lanthanum copper phosphide (LaCuP) [I4_1md, no. 109], same cell size and shape as LaRhP
functional: vdW-DF-cx
calculated band gap: 0.00 eV

calcium tin telluride (Ca2SnTe3) [Immm, no. 71]
functional: DFT-HSE06
calculated band gap: 1.47 eV

SrTiPt2 intermetallic [Cmmm, no. 65]
functional: AM05
calculated band gap: 0.00 eV

trirutile Bi2MgO6, -0.5% (001) biaxial strain
functional: CAM-B3LYP
calculated band gap: 4.02 eV
lab value: unstrained Bi2MgO6 (P42/mnm): band gap = 1.8 eV (powder, optical band gap)

sodium indium gallium hydride (Na2InGaH4) [Amm2, no. 38]
functional: DFT-HSE06
calculated band gap: 1.59 eV

ordered GaTe0.75Se0.25 [P3m1, no. 156], 6 GPa
functional: r²SCAN+rVV10
calculated band gap: 0.16 eV

magnesium zinc oxide (Mg5ZnO6) [P4/mmm, no. 123], (001)-plane biaxial strain: +3%, cell clamped out of plane
functional: DFT-HSE06
calculated band gap: 4.43 eV

4Hb-tantalum disulphide [P6_3/mmc, no. 194], -0.5% (0001) biaxial strain
functional: r²SCAN+D3(BJ)
calculated band gap: 0.00 eV